Simulation summary

Ga₂Cu₂MgSr (P3̄m1), (112̄0) face, 8.5 Å film | optB88-vdW | near-Fermi-level density of states (DOS, window half-width ≈ 0.2 eV): 0.399 states/eV per atom
Os₇Sc₄Ge₆ (Im3̄m), neutral Os vacancy (VOs) (6-fold site), 34-atom cell | revTPSS | near-Fermi-level density of states (DOS, window half-width ≈ 0.4 eV): 0.674 states/eV per atom
Nb₃Ta₄ZrN₈ (P3m1) | PBEsol | K0: 341 GPa
YNi4GaAl2 (R-3m) | PBEsol (remark: without LO-TO splitting) | top zone-centre optical mode: 351 cm^-1
KClF₂ (R3̄m), (112̄0) face, 8.6 Å film | r2SCAN+D3(BJ)-ATM | calculated Eg (direct): 3.734 eV
CsRbCdPb (Ama2) | HSE06 | calculated Eg: 0.46 eV
NaSbSeS (P2/m) | PBEsol | formation energy per atom: -0.65 eV atom⁻¹
Cu₄Ag₅ (P3̄m1), (101̄1) face, 9.5 Å film | r2SCAN | calculated Eg: 0.00 eV
ordered Hf₀.₅Ti₀.₅Ni₄ (P4/m) | LDA | near-Fermi-level density of states (DOS, window half-width ≈ 0.4 eV): 1.099 states/eV per atom
Al₆Cu₃Ni (P3m1) | r2SCAN | a: 4.089 Å | lattice constant c: 9.830 Å | volumetric mass density: 4.796 g/cm3 | mean nearest-neighbor separation: 2.431 Å | shortest interatomic distance: 2.393 Å
Mg5CuZn4 (P4/mmm), neutral Cu vacancy, 40-atom cell | PBEsol | near-Fermi-level density of states (DOS, window half-width ≈ 0.4 eV): 0.306 states/eV per atom
FeB (Cmcm) | r2SCAN+rVV10 | near-Fermi-level density of states (DOS, window half-width ≈ 0.4 eV): 0.479 states/eV per atom | spin polarization ratio near the Fermi energy: -47.95 % | maximum local spin moment: 2.034 Bohr magnetons [expt.: FeB (Pnma): ordered moment = 1.1 μB (for Fe, 4 K, magnetisation)]
BiIn2GaS6 (P21/m), (010) surface, 5.7 Å film | HISS+SOC | calculated Eg: 2.33 eV
FeRh4ZnSnPb (I-4m2) | PBEsol+DMFT | calculated Eg: 0.00 eV
ordered ScTe₀.₅Se₀.₅ (P6₃/mmc), (112̄0) face, 9.7 Å film | r2SCAN | electron work function: 3.19 eV
Au₄Y₂Mg₃, (10-10) film, about 8 Å thick (on the ordered crystal's own axes) | rMGGAC | electron work function: 3.19 eV
Sn₂AuRh (P3̄m1) | vdW-DF3-opt2 | near-Fermi-level density of states (DOS, window half-width ≈ 0.2 eV): 0.453 states/eV per atom | Fermi-surface average of vF: 7.992 10⁵ m/s
GaIr₄Y₄ (C2/m), neutral Ir self-interstitial (Irᵢ), 27-atom cell, from the pure elements | PBEsol | ΔEf: 1.34 eV
Ga₂CaSr₂Ge₂ (Immm) | PBEsol | formation energy per atom: -0.61 eV atom⁻¹
HfZr2 (P6/mmm) | r2SCAN+D3(BJ)-ATM | formation energy per atom: -0.05 eV atom⁻¹
ZnMo₂Ti₃, (101) film, about 9 Å thick ({310} on the underlying cubic axes), with Zr for the outermost Ti | PBEsol | calculated Eg: 0.00 eV
In₂RuMg (Cmcm), (110) face, 9.7 Å film | SG4 (remark: doubtful: it includes the strain energy of another functional's geometry) | γ_surf: 1.34 J m-2
WMo2Ru3 (P-6m2), (11-20) surface, 4.1 Å film | GAM | near-Fermi-level density of states (DOS, window half-width ≈ 0.2 eV): 1.361 states/eV per atom
ZnNb₂Hf₂ (I4/mmm) | PBEsol (remark: without LO-TO splitting) | top zone-centre optical mode: 225 cm^-1